When K$_2$Na$_4$Be$_2$O$_5$ in P4$_2$/mnm, tetragonal is calculated with r2SCAN meta-GGA, the volume is 13.4 Å³/atom.
We ran r2SCAN meta-GGA on InAl$_3$N$_4$ in Cm, monoclinic and found that its volume is 11.6 Å³/atom.
When NiRh$_2$Te$_4$ in C2/m, monoclinic is calculated with r2SCAN meta-GGA, the volume is 21.7 Å³/atom.
When Ge5Si11 in P1 is calculated with r2SCAN meta-GGA, the volume is 20.9 Å³/atom.
When AgVP2S6 in P1 is calculated with r²SCAN+rVV10, the volume is 20.3 Å³/atom. Experiment gives AgVP2S6 (P2/c) a volume of 20.47 Å³/atom (diffraction).
We ran r2SCAN meta-GGA on Ta$_2$Mn in I4/mmm, tetragonal and found that its volume is 15.5 Å³/atom.
We ran r²SCAN+rVV10 on cotunnite-type SrH2 in Pnma and found that its volume is 14.6 Å³/atom. As measured, it has a volume of 14.93 Å³/atom (293 K, diffraction).
We ran r2SCAN meta-GGA on MoNi9Ga2 in P4/mmm and found that its volume is 11.2 Å³/atom.
We ran r²SCAN+rVV10 on RbAuTe in Pmma and found that its volume is 35.4 Å³/atom. As measured, RbAuTe (Pmma) has a volume of 36.20 Å³/atom (diffraction).
We ran r²SCAN+rVV10 on Bi$_2$Sn$_2$S$_5$ in P$\bar{3}$m1, trigonal and found that its volume is 25.3 Å³/atom.
When Pd$_4$Au$_4$Cd in I4/mmm, tetragonal is calculated with r2SCAN meta-GGA, the volume is 16.4 Å³/atom.
When KAs$_2$ in C2/m, monoclinic is calculated with r2SCAN meta-GGA, the volume is 29.2 Å³/atom.
When chalcopyrite ZnSnAs2 in I-42d is calculated with r²SCAN+rVV10, the volume is 25.0 Å³/atom. Experiment gives it a volume of 25.04 Å³/atom (diffraction).
When Nb2Se2S in P21/m is calculated with r2SCAN meta-GGA, the volume is 20.0 Å³/atom.
We ran r2SCAN meta-GGA on Ba2O(OH)2 in C2/m and found that its volume is 15.3 Å³/atom.
We ran r2SCAN meta-GGA on MnFe$_2$Ga$_3$ in C2/m, monoclinic and found that its volume is 13.2 Å³/atom.
We ran r2SCAN meta-GGA on Rb$_2$NaAsF$_6$ in Fm$\bar{3}$m, cubic and found that its volume is 16.1 Å³/atom.
When Ir2InB2 in Cmmm is calculated with r2SCAN meta-GGA, the volume is 12.3 Å³/atom.
When D024 ZrPd$_3$ is calculated with r2SCAN meta-GGA, the volume is 16.0 Å³/atom. Experiment gives it a volume of 15.74 Å³/atom (diffraction).
When Ti$_6$SiN$_4$ in P6$_3$/mmc, hexagonal is calculated with r2SCAN meta-GGA, the volume is 11.3 Å³/atom.
When ScCuSi in Pnma, orthorhombic is calculated with r2SCAN meta-GGA, the volume is 15.5 Å³/atom.
We ran r²SCAN+rVV10 on SiSeS in P2$_1$/c, monoclinic and found that its volume is 25.0 Å³/atom.
We ran r2SCAN meta-GGA on SrCo2Al9 in P6/mmm and found that its volume is 17.3 Å³/atom.
When Zr$_6$NiBi$_2$ in P$\bar{6}$2m, hexagonal is calculated with r2SCAN meta-GGA, the volume is 22.2 Å³/atom.